## CaZrFe4 (F-43m)
PBEsol results
calculated band gap Eg: 0.00 eV

## Zn2SeTe (P-4m2), +0.5% biaxial strain in the (100) plane
Stillinger-Weber (force field) results
E_strained − E_unstrained: 0.506 meV per atom
average in-plane normal stress (+ tensile, − compressive): 0.636 GPa

## h-TiAl2, (001) biaxial strain, ε = -3.6%
PBE results
lowest q = 0 optical phonon frequency ν_opt (minus sign if imaginary): 227.3 cm-1

## Ti4MoN5 (P-6m2)
LDA results
DOS within ~0.2 eV of EF: 0.734 states/eV per atom

## In2GaSb3 (P3m1)
RPBE results
elastic stiffness c44: 18.99 GPa

## CdZnIn4O8 (F-43m)
PBE results
me*: 0.18 m_e

## SnGeTe2 (Cm), shear strain of +1.2% between the [001] and [010] directions
PBEsol results
E_strained − E_unstrained: 0.484 meV per atom
shear stress σs: 0.451 GPa

## SiGe (R-3m), +1% biaxial strain in (0001), no Poisson relaxation
PBEsol results
lowest q = 0 optical phonon frequency ν_opt (minus sign if imaginary): 74.04 cm-1

## ruthenium diarsenide (Pnnm), at the lattice parameters of RuP2
r2SCAN results
me*: 0.62 m_e

## CoAgCu6 (P4/mmm)
PBE results
formation energy from the elements: 0.13 eV/atom

## chalcopyrite CuInSe2 (I-42d)
PET-OMat-S+D3(BJ) (machine-learned potential) results
V/N: 24.3 Å³ per atom
measured: volume = 24.29 Å³/atom (diffraction)

## Lu2O3 (R-3)
r²SCAN+D3(BJ) results
V/N: 14.3 Å³ per atom
measured: Lu2O3 (I213): volume = 14.02 Å³/atom (diffraction)

## Hf2ZrTi2N5 (R3m), -1.5% biaxial strain in the (0001) plane
LDA results
cell parameter a: 3.045 Å
lattice constant c: 38.26 Å
theoretical density: 9.953 g/cm³
mean nearest-neighbor separation: 2.157 Å
minimum first-shell distance around Hf: 2.187 Å
first-shell Hf bond distance (max.): 2.212 Å

## Mg2ZrTiS6 (R3)
optB86b-vdW results
directionally averaged hole effective mass (harmonic mean): 0.625 m_e

## Cr2WMoN4 (Cm), +2.4% biaxial strain in (100), no Poisson relaxation
RPBE results
calculated band gap Eg: 0.00 eV

## BaSrRuHfO6 (F-43m)
HSEsol results
magnetic moment per atom: 0.20 μ_B/atom

## Cu6Ir3Pt (P-6m2), (0001) biaxial strain, ε = +2.4%
r²SCAN+SOC results
calculated band gap Eg: 0.00 eV

## In2GaAlAs4 (P-4m2)
PBEsol results
calculated smallest direct gap: 0.210 eV

## TiWSi4 (Amm2)
PBEsol results
DOS within ~0.2 eV of EF: 0.560 states/eV per atom

## BaSrHf2O6 (P4/mmm), +2% uniaxial strain along [001]
PBEsol results
average Poisson strain: -0.352 %

## SrAl2HfO6 (I-42m)
PBEsol results
V/N: 10.1 Å³ per atom

## Sn2GePb (P-4m2)
vdW-DF2 results
formation energy from the elements: 0.09 eV/atom

## Sn4S3Se (Imm2)
HSE06@PBE results
calculated band gap Eg: 0.64 eV
measured: SnS0.75Se0.25 (alloy, orthorhombic, Pnma): smallest direct gap = 1.2 eV (film, UV-Vis transmission)

## CsCl-type rubidium iodide (Pm-3m), (001) biaxial strain, ε = +2%
RPBE results
remark: without LO-TO splitting
top zone-centre optical mode: 31 cm-1
measured: RbI (Fm-3m): highest zone-centre phonon = 76 cm⁻¹ (film, far-infrared transmission)